Computed values

La7In intermetallic (space group Fm-3m), +1.5% uniaxial strain along [110] | MS0 | V/N: 33.5 Å³ per atom
B2Al4P5As (space group P3m1), +1.5% biaxial strain in the (0001) plane | r²SCANh | V/N: 18.3 Å³ per atom
LiPd2Au9 (space group P-3m1) | MACE-MPA-0 (machine-learned potential) (remark: without LO-TO splitting) | highest-frequency Γ mode without LO–TO splitting: 260 cm-1
Cd3Mg2S5 (space group I-4m2) | HSE06 (remark: doubtful: it includes the strain energy of another functional's geometry) | formation energy: -1.06 eV/atom
silver thiogallate (AgGaS2) (space group R3m) | DD-RSH-CAM | theoretical Eg (direct): 2.150 eV; vs measured: AgGaS2 (I-42d): band gap = 2.6 eV
B4AsBi3 (space group I-42m) | PET-OMAD-S (machine-learned potential) | G_VRH: 54.47 GPa | E_VRH: 135.3 GPa | second-order elastic constant C11: 139.7 GPa | second-order elastic constant C12: 60.67 GPa | second-order elastic constant C13: 62.21 GPa | second-order elastic constant C33: 136.7 GPa
BaYAgSTeSe (space group Cmc21) | r²SCAN | static relative permittivity: 16.4
Al2TeSSe (space group Cc), on the lattice of Ga2TeSSe | r²SCAN | static relative permittivity: 7.2
magnesium orthosilicate (Mg2SiO4) (space group P-3m1) | HSE06 | theoretical Eg (direct): 6.674 eV; vs measured: Mg2SiO4 (forsterite, Pnma): band gap = 8.8 eV (298 K, approximate value)
CsCdTlCl6 (cesium cadmium thallium chloride) (space group P312) | DSH | theoretical Eg (direct): 5.847 eV
Cs2TlVSe4 (cesium thallium vanadium selenide) (space group I-42m) | HSE06 | lowest optical phonon frequency at Γ (imaginary shown as negative): 28.52 cm-1
SrCuSi (space group I41md) | HSE06 | average DOS within approximately ±0.2 eV of the Fermi level: 0.390 states/eV per atom
TeS (space group P1), -2% biaxial strain in the (001) plane | optPBE-vdW | V/N: 29.1 Å³ per atom
permingeatite (Cu3SbSe4) | LAK (remark: doubtful: it includes the strain energy of another functional's geometry) | formation energy: -0.27 eV/atom; vs measured: formation enthalpy = -178.6 kJ/mol, or -0.2314 eV/atom (powder, 298 K, EMF)
Hf5Ga2C3 (space group R-3m), at 12 GPa | GGA-PBEsol | lowest optical phonon frequency at Γ (imaginary shown as negative): 53.83 cm-1
Mg6AgSn intermetallic (space group P4/mmm) | GGA-PBEsol | lowest optical phonon frequency at Γ (imaginary shown as negative): 66.98 cm-1 | phonon resistivity ρph perpendicular to c at room temperature: 8.932 micro-ohm cm | phonon contribution to the c-axis resistivity at room temperature: 8.308 micro-ohm cm | λe-ph: 0.384 | electron mean free path λ (300 K): 13.06 nm